DFT results

1. InBiPBr, free-standing 2D crystal, bilayer, 0° twist, Bi atop Br: PBE+D3(BJ) computed band gap 0.00 eV
2. Co2PdPtNi2 (space group P3m1), 2 + 2 superlattice: DFT (r2SCAN) computed band gap 0.00 eV
3. HfZrSSeTe₂ (space group P3m1, No. 156), superlattice with a 2 + 2 repeat: DFT (LDA) computed band gap 0.00 eV
4. ordered MgS₀.₅Se₀.₅ (space group R3m, No. 160): PBE+D3(BJ) computed band gap 2.74 eV
5. Ni2SnBi (space group P-3m1), 2 + 2 superlattice: DFT-PBEsol computed band gap 0.00 eV
6. Au (space group I4/mmm): DFT-PBEsol computed band gap 0.00 eV; vs lab value: Au (Fm-3m): band gap = 0 eV (a metal, no gap)
7. SiGeTeS3 (space group P1), 1 + 1 superlattice: DFT-PBE computed band gap 1.45 eV
8. CsSnClIBr (space group P4/mmm), 1 + 1 superlattice: HSE06@PBE computed band gap 0.77 eV
9. BiSbSeTe₂, free-standing 2D crystal, bilayer, 0° twist, Te atop Se: hybrid DFT (HSE06) computed band gap 0.69 eV
10. BaPbHfSnO₆ (space group P4mm, No. 99), superlattice with a 1 + 1 repeat: HSE06@PBE computed band gap 4.16 eV
11. InAlO3 (space group P63/mmc): DFT-PBEsol computed band gap 2.26 eV
12. NbN (space group I41md): HSE06@PBE computed band gap 0.91 eV; vs lab value: NbN (δ, cubic, Fm-3m): band gap = 0 eV (a metal, no gap)
13. MgPb₂ZnTe₄ (space group Cm, No. 8): DFT-PBEsol computed band gap 1.05 eV
14. BaSrMn2O6 (space group P-3m1), 2 + 2 superlattice: PBE+U (remark: not the ground state) computed band gap 1.77 eV
15. HfSeTe, sheet, two layers, parallel, Te over Hf: DFT-PBE computed band gap 0.00 eV
16. SnS₂, free-standing 2D crystal, bilayer, 0° twist, S atop Sn: DFT-PBEsol computed band gap 1.26 eV
17. B1 ZnS: DFT-PBE computed band gap 0.00 eV; vs lab value: ZnS (zincblende, F-43m): band gap = 3.8 eV (direct)
18. HfSnO₄ (space group P2₁/c, No. 14): DFT-PBE computed band gap 2.71 eV
19. Al₂LaYO₆ (space group R32, No. 155), superlattice with a 1 + 1 repeat: GW (G0W0 from PBE) computed band gap 6.91 eV
20. SrH₂ (space group Fm3̄m, No. 225): PBE+D3(BJ) computed band gap 0.81 eV
21. ZrSnSe₂S₂ (space group P3m1, No. 156), superlattice with a 2 + 2 repeat: GW (G0W0 from PBE) computed band gap 1.15 eV
22. ordered Ta₀.₅Nb₀.₅N (space group P6̄m2, No. 187): DFT (LDA) computed band gap 0.00 eV
23. WS₂, free-standing 2D crystal, bilayer, one layer rotated by 180°, S at the hollow site: hybrid DFT (HSE06) computed band gap 2.05 eV
24. PtPdTe₄ (space group P2/m, No. 10): rVV10 computed band gap 0.00 eV
25. HfSSe, free-standing 2D crystal, bilayer, 0° twist, S atop Se: DFT (LDA) computed band gap 0.40 eV
26. CsLuSeS (space group P2/m, No. 10), superlattice with a 1 + 1 repeat: HSE06@PBE computed band gap 2.78 eV
27. 2H-CuAlO₂ (space group P6₃/mmc, No. 194): hybrid DFT (HSE06) computed band gap 3.56 eV
28. ordered SnTe₀.₅S₁.₅ (space group C2, No. 5): HSE06@PBE computed band gap 2.28 eV
29. zinc blende MgO: GW (G0W0 from PBE) computed band gap 5.93 eV; vs lab value: MgO (rock salt, Fm-3m): band gap = 7.83 eV
30. HfTiZr₂N₄ (space group P2/m, No. 10), superlattice with a 2 + 2 repeat: DFT-PBEsol computed band gap 0.00 eV
31. CoNiAsP (space group P3m1, No. 156), superlattice with a 3 + 3 repeat: DFT-PBE computed band gap 0.00 eV
32. wurtzite AlSb: hybrid DFT (HSE06) computed band gap 1.54 eV; vs lab value: AlSb (F-43m): band gap = 1.6 eV (300 K)